First-principles data

compound & space group & system & experimental value & method & result \\
\hline
SnAg & #11 & - & - & DFT-LDA & DOS within ~0.2 eV of E_F 0.364 states/eV per atom; average v_F 9.467 10⁵ m/s \\
GaN & #136 & at 8 GPa & GaN (P63mc) at ambient pressure: volume = 11.52 Å³/atom (diffraction) & r²SCAN & atomic volume 11.5 Å3/atom \\